SnTiS₄ (space group Imma, #74), (110) face, slab thickness = 7.5 Å; DFT (PBEsol); calculated direct gap Eg,dir 0.594 eV
B2 RuSi, Sn_Si, site fraction 1/16; DFT (PBE); unit cell dimension a 2.958 Å; average of the 8 shortest interatomic distances from the doping site 2.641 Å; volumetric strain based on volume per atom 2.282 %
CuAu₂ (space group P3̄m1, #164), (0001) face, slab thickness = 6.7 Å; DFT-LDA (remark: doubtful); density of states within about 0.2 eV of the Fermi energy 0.318 states/eV per atom
Al₂NiCo (space group P2₁, #4), (001) face, slab thickness = 4.6 Å; DFT (PBEsol); work function Φ 4.41 eV
YLaO₃ (space group P3̄m1, #164), (112̄0) face, slab thickness = 3.8 Å; DFT (PBE); electron affinity χ 0.88 eV
Cu₄SrAs₂ (space group R3̄m, #166), K_Sr, site fraction 1/4; r2SCAN meta-GGA; unit cell dimension a 4.154 Å; cell parameter along the c axis 23.94 Å; average of the 14 shortest interatomic distances from the doping site 3.386 Å; volumetric strain based on volume per atom 0.982 %
Nb₃TaAl₄O₁₆ (space group Immm, #71), neutral Nb_Al (site 2 of 2), relative to the pure elements, supercell of 24 atoms; DFT (PBE) (remark: doubtful: it includes the strain energy of another functional's geometry); ΔEf 1.50 eV
SnPbTe₂ (space group P4/mmm, #123), (110) face, slab thickness = 9.7 Å; HSE06@PBE; calculated E_gap 0.70 eV
RhIr (space group Pmmm, #47), (110) face, slab thickness = 4.4 Å; DFT (PBE); average nearest-neighbor distance 2.645 Å; film thickness (nucleus to nucleus) 2.194 Å; separation of the closest pair of atoms 2.626 Å
Al₆Co₅Ru (space group P4/mmm, #123), Ir_Co (site 1 of 3), site fraction 1/10; LAK; density of states within about 0.4 eV of the Fermi energy 0.254 states/eV per atom
Ti7NbN8 (space group C2/m), neutral N vacancy (site 3 of 4), 32-atom cell, from the pure elements; optB88-vdW (remark: doubtful: it includes the strain energy of another functional's geometry); ΔEf 2.91 eV
WS2 (space group P63/mmc), sheet, 2 layers; LAK; electron affinity χ 3.88 eV; vs experimental value: WS2 (R3m): electron affinity = 3.62 eV (film, 1 layer, inverse photoemission with UPS)
LiSbSe2 (space group Cm), (010) surface, 11.2 Å film; DFT-LDA; ionisation energy 4.91 eV
Ti₂N₂O (space group Cmc2₁, #36), (110) face, slab thickness = 20.8 Å; DFT (PBE) (remark: doubtful: the cells may differ in a second way, such as a distortion that only some of them made, so their differences needn't come from the stated change); surface energy 0.27 J/m2
IrNi3GeSi3 (space group Pm); SevenNet-0 (machine-learned potential) (remark: doubtful: it relaxed to a cell whose proportions differ from the given one's by over 8%); incompressibility 169 GPa
SnGeSb2Te5 (space group Cm), (010) surface, 6.2 Å film; DFT (PBE); surface energy 0.08 J/m2
AlInPAs (space group P3m1, #156), (112̄0) face, slab thickness = 4.1 Å; DFT (PBE); calculated E_gap 1.97 eV
AlS (space group P6₃mc, #186), I_S (site 1 of 4), site fraction 1/24; r2SCAN+D3(BJ) (remark: doubtful); net μ_spin per cell 0.375 μ_B; maximum atom-resolved spin moment 0.017 μ_B
Mg2NiZnSn2 (space group R3m); PET-OMat-S (machine-learned potential); lowest optical phonon frequency at Γ (imaginary shown as negative) 69.22 cm-1
AlIn₂P₂As (space group P3m1, #156), (112̄0) face, slab thickness = 4.2 Å; PET-MAD-S 1.6 (machine-learned potential); surface energy 0.56 J/m2
BiSbSeTe₂ (space group R3m, #160), ultrathin sheet, 2-layer slab; PBE+D3(BJ) (remark: doubtful); electron affinity χ 4.53 eV
AlGaInN₃ (space group P3m1, #156), C_N (next to 1 Al and 3 Ga), with 16.7% carbon; DFT (PBEsol); unit cell dimension a 3.264 Å; cell parameter along the c axis 16.40 Å; average of the 4 shortest interatomic distances from the doping site 2.029 Å; volumetric strain based on volume per atom 1.843 %
Mo₂SSeTe₂ (space group P3m1, #156), P_Te (site 1 of 2), site fraction 1/8; PBE+D3(BJ); ΔE_sub 0.25 eV
TaN (space group I41md); DFT (PBE); incompressibility 336 GPa; vs experimental value: TaN (phase not stated): bulk modulus = 288 GPa